DFT results

compound & symmetry & system & method & remark & volume [A^3/atom] & measured \\
\hline
MgV₂O₅ & Cmcm & - & r2SCAN meta-GGA & - & 12.6 & - \\
Ge₃SeTe₂ & I4/mmm & - & r2SCAN meta-GGA & - & 25.2 & - \\
Cu₇Al & Fm3̄m & - & HISS & - & 12.2 & - \\
Hf₂Zr₂Al₃ & P6/mmm & under biaxial strain of +2% in the (0001) plane & MACE-MPA-0 (machine-learned potential) & - & 19.9 & - \\
CSe2 & P42/mnm & at 3 GPa & r2SCAN+D4 & - & 24.1 & - \\
Hf₆CoSe₂ & P6̄2m & +0.8% [11̄00] uniaxial strain & HSE06 hybrid DFT & - & 18.7 & - \\
UGa & Cmmm & started as Cmmm & MACE-MPA-0 (machine-learned potential) & - & 19.9 & UGa (Cmcm): volume 21.03 Å³/atom (diffraction) \\
La5As4Bi & I4/mmm & - & revTPSS & - & 30.5 & - \\
PdPtSi₂ & P4mm & -1% [100] uniaxial strain & PET-OMat-S (machine-learned potential) & - & 14.7 & - \\
V₁₀Os & C2/m & - & r2SCAN meta-GGA & - & 13.2 & - \\
Mg₃Cd₂HgTe₆ & Cm & +3% [100] uniaxial strain & HSE06 hybrid DFT & - & 34.9 & - \\
RbAlSbH & P6₃mc & - & revTPSS & - & 27.6 & - \\
ordered Rh₃Al₂.₅Ga₁.₅ & Pm & - & DFT (PBEsol) & - & 14.6 & - \\
Ta₂ZrTiSi₄ & Pm & - & DFT (PBEsol) & - & 15.4 & - \\
NaRuFeP₂ & I4̄m2 & - & r2SCAN meta-GGA & - & 14.5 & - \\
2H delafossite CuCrO₂ & - & under biaxial strain of +1.5% in the (0001) plane & MACE-MPA-0 (machine-learned potential) & - & 11.8 & unstrained CuCrO2 (P63/mmc): volume 10.92 Å³/atom (diffraction) \\
Ti₄Ni₄GeSi₃ & Pm & +0.5% [100] uniaxial strain & DFT (PBEsol) & - & 13.0 & - \\
Bi₂O₃ & P31c & under biaxial strain of -1.2% in the (0001) plane & r2SCAN meta-GGA & - & 15.6 & unstrained Bi2O3 (P-421c): volume 16.91 Å³/atom (diffraction) \\
Na4HgP2 & R-3m & - & DFT (PBEsol) & - & 25.9 & volume 26.32 Å³/atom (diffraction) \\
CO₂ & R3̄c & under 1 GPa pressure & r2SCAN+D3(BJ) & - & 12.8 & CO2 (Pa-3) at ambient pressure: volume 14.82 Å³/atom (150 K, diffraction) \\
In₂GaBP₄ & Amm2 & - & PET-OMat-S+D3(BJ) (machine-learned potential) & - & 20.0 & - \\
Mn4NiC2As & P-6m2 & - & DFT (PBEsol) & - & 10.4 & - \\
CaCo₃CuB & P6/mmm & - & DFT (PBEsol) & - & 12.2 & - \\
Sr₂HfPtO₆ & Fm3̄m & under 5 GPa pressure & MACE-MPA-0 (machine-learned potential) & - & 13.0 & - \\
hexagonal CsMgCl₃ & - & - & r2SCAN meta-GGA & - & 28.4 & - \\
LaCe₂In₂ & Imm2 & +0.8% [100] uniaxial strain & DFT (PBEsol) & - & 28.6 & - \\
Ta₃Mo₄ & I4mm & - & PET-OMat-S (machine-learned potential) & - & 16.7 & - \\
Cu2ZnSnS4 & I-4 & - & r2SCAN meta-GGA & - & 19.8 & volume 20.02 Å³/atom (293 K, diffraction) \\
MnNiGe & P6₃/mmc & - & r2SCAN meta-GGA & doubtful & 13.1 & - \\
CrMoAs₂ & Pmc2₁ & - & DFT (PBEsol) & - & 14.7 & - \\
La₃Fe₂N₆ & I4/mmm & - & PET-OMat-S (machine-learned potential) & - & 13.5 & - \\
ReNiSn & P4̄3m & under 15 GPa pressure & SevenNet-0 (machine-learned potential) & - & 15.9 & - \\